Simulation summary

[r2SCAN] K2VTe3O12 (R-3m): mean atomic volume = 14.1 Å^3/atom
[r2SCAN+rVV10] 2D layered perovskite caesium antimony iodide: mean atomic volume = 45.1 Å^3/atom; vs expt.: volume = 45.73 Å³/atom (diffraction)
[r2SCAN] LaCoIn intermetallic (Pnma): mean atomic volume = 23.1 Å^3/atom
[r2SCAN+U] francium chromium fluoride (Fr₃CrF₇) (Pbam): mean atomic volume = 21.1 Å^3/atom